{"compound": "CuFeSb", "space_group": "R3m", "method": "HSE06", "net magnetic moment μ [Bohr magnetons per atom]": 1.02, "expt.": "CuFeSb (P4/nmm): saturation moment per atom 0.5667 μB (polycrystal, 2 K, SQUID magnetometry)"}
{"compound": "VCrPd6", "space_group": "P4/mmm", "system": "Ni incorporated on the Pd sublattice (next to 4 Cr and 8 Pd), 1 in 24", "method": "PBEsol", "D(E) averaged from about 0.4 eV below to about 0.4 eV above EF [states/eV per atom]": 1.046, "electron spin polarization in an energy window around EF [%]": 58.14, "total spin magnetic moment of the cell [Bohr magnetons]": 14.22, "maximum local spin moment [Bohr magnetons]": 3.039}
{"compound": "RhCo2Ni (100)", "space_group": "I4/mmm", "system": "7.1 Å film", "method": "PBEsol+DMFT", "largest local d moment surviving at long times in the paramagnet [Bohr magnetons]": 1.566, "largest instantaneous d-shell moment m_inst [Bohr magnetons]": 1.884, "quasiparticle mass enhancement": 3.541}
{"compound": "BeHg3Te4", "space_group": "I-42m", "method": "r2SCAN", "volume [A^3/atom]": 31.7}
{"compound": "perovskite CaSnO3 (100)", "system": "11.4 Å film", "method": "HISS+SOC", "ionization potential (IP) [eV]": 7.93, "expt.": "CaSnO3 (Pnma): ionisation energy 8.305 eV (film, 12 nm, in situ UPS)"}
{"compound": "weberite-type Ag2Te2O7", "system": "Nb incorporated on the Te sublattice (site 2 of 2), 1 in 8", "method": "optB88-vdW", "remark": "doubtful: it includes the strain energy of another functional's geometry", "substitution energy [eV]": -7.63}
{"compound": "InGeBr3", "space_group": "R-3", "method": "HSEsol", "computed band gap [eV]": 2.01}
{"compound": "Ca6NbO8", "space_group": "I4/mmm", "system": "neutral O-site vacancy (6-fold site), 30-atom cell, from the pure elements", "method": "PBEsol", "defect formation enthalpy ΔHf [eV]": 7.07}
{"compound": "α-PbO2", "system": "Ga incorporated on the Pb sublattice, 1 in 8", "method": "PBEsol", "total spin magnetic moment of the cell [Bohr magnetons]": 1.074, "maximum local spin moment [Bohr magnetons]": 0.428}
{"compound": "AgCuGeSe3 (010)", "space_group": "Cc", "system": "18.1 Å film", "method": "HISS", "remark": "doubtful: it includes the strain energy of another functional's geometry", "surface energy per unit area [J/m2]": 0.33}
{"compound": "K7NaO4", "space_group": "Imm2", "method": "PBEsol+D3", "remark": "doubtful: it includes the strain energy of another functional's geometry", "excess enthalpy over a mechanical mixture of P42/mnm K2O and P42/mnm Na2O [meV per atom]": 10.04}
{"compound": "Zr2TiPdTe8", "system": "neutral Ti-on-Zr antisite (site 2 of 2) in a sheet, 36-atom cell", "method": "r2SCAN", "computed E_gap (HOMO-LUMO) [eV]": 0.000}
{"compound": "Cr4InAlC2", "space_group": "P-6m2", "method": "MACE-MPA-0 (machine-learned potential)", "formation energy from the elements [eV per atom]": -0.08}
{"compound": "Ca2SiSe4", "space_group": "Cmmm", "method": "mBEEF", "volume [A^3/atom]": 27.6}
{"compound": "Ti5Ru4Ga", "space_group": "P4/mmm", "method": "HSE06", "remark": "doubtful: it includes the strain energy of another functional's geometry", "formation energy from the elements [eV per atom]": -0.86}
{"compound": "Sc2PdSi2", "system": "(100)-oriented slab, about 13 Å thick (on the ordered crystal's own axes)", "method": "rev-vdW-DF2", "D(E) averaged from about 0.2 eV below to about 0.2 eV above EF [states/eV per atom]": 0.640}
{"compound": "RbTlS", "space_group": "R3m", "system": "Ra incorporated on the Rb sublattice, 1 in 12", "method": "rMS-RPBEl", "total spin magnetic moment of the cell [Bohr magnetons]": 0.999, "maximum local spin moment [Bohr magnetons]": 0.085}
{"compound": "K2LiAlP2", "space_group": "Ibam", "method": "PBEsol", "elastic-constant Debye temperature TD [K]": 364.3}
{"compound": "RuRh2Pt6 (100)", "space_group": "C2/m", "system": "8.2 Å film", "method": "LDA", "D(E) averaged from about 0.2 eV below to about 0.2 eV above EF [states/eV per atom]": 1.925}
{"compound": "Ga2AlP2As", "space_group": "P3m1", "method": "DD-r2SCANH", "computed largest energy gap near the Fermi level [eV]": 2.113, "computed E_gap (HOMO-LUMO) [eV]": 2.113}
{"compound": "NbNi2Zn3", "space_group": "P4/mmm", "system": "Pt incorporated on the Ni sublattice, 1 in 8", "method": "PBEsol", "D(E) averaged from about 0.4 eV below to about 0.4 eV above EF [states/eV per atom]": 0.522}
{"compound": "Zn3S2Se", "space_group": "Pm", "method": "r2SCAN+rVV10", "computed largest energy gap near the Fermi level [eV]": 2.256, "computed E_gap (HOMO-LUMO) [eV]": 2.256}
{"compound": "A15 Nb3Ge", "space_group": "Pm-3n", "system": "Pt incorporated on the Ge sublattice, 1 in 8", "method": "r2SCAN", "length of lattice vector a [Å]": 5.147, "mean distance between the dopant and its 12 nearest neighbours [Å]": 2.903, "change in average atomic volume [%]": 0.159}
{"compound": "Ni3In", "space_group": "I4/mmm", "system": "(100) surface, 3.8 Å film", "method": "r2SCAN", "remark": "doubtful: it includes the strain energy of another functional's geometry", "surface energy per unit area [J/m2]": 1.58}